Computed values

| Crystal | Space group | System | Functional | Remark | Formation energy [eV/atom] | experiment |
|---|---|---|---|---|---|---|
| Hf4Ir | Ibam | - | r2SCAN | doubtful: it includes the strain energy of another functional's geometry | -0.33 | - |
| Cu2VAlO4 | P-3m1 | - | r2SCAN | - | -2.09 | - |
| MnPtCoAl | F-43m | - | HSE06 | - | -0.83 | - |
| MgSn2ZnTe4 | P2/m | - | WC | - | -0.39 | - |
| SnVS2Se2 | P-3m1 | - | rVV10 | - | -0.53 | - |
| Ti2AlO | P63/mmc | - | r2SCAN | - | -1.61 | - |
| TiNb3Ga4 | Pmm2 | - | LDA | doubtful: it includes the strain energy of another functional's geometry | -0.41 | - |
| Rh5Mn | P4/mmm | - | SevenNet-0 (machine-learned potential) | doubtful: it relaxed to a cell whose proportions differ from the given one's by over 8% | 0.01 | - |
| Mg4Nb2O9 | P321 | 8% unlike-species pairs, P321 ordering | HSE06 | - | -2.76 | Mg4Nb2O9 (P-3c1): formation enthalpy = -4424 kJ/mol (powder, DSC heat of reaction of MgO with Nb2O5) |
| CrIr2 | Cm | - | PBEsol | - | -0.17 | - |
| Pb2Hg4SSe5 | P3m1 | - | SOGGA11 | - | -0.27 | - |
| Al3BN2P2 | P3m1 | - | RPA@r2SCAN | - | -0.81 | - |
| Cd3ZnS2Te2 | R3m | - | MS0 | doubtful: it includes the strain energy of another functional's geometry | -0.53 | - |
| LiAuH2 | R-3m | - | PBEsol | - | -0.27 | - |
| SmSF | P4/nmm | - | SevenNet-l3i5 (machine-learned potential) | - | -3.04 | - |
| KTl2TaSe4 | I-42m | - | rVV10 | doubtful: it includes the strain energy of another functional's geometry | -0.75 | - |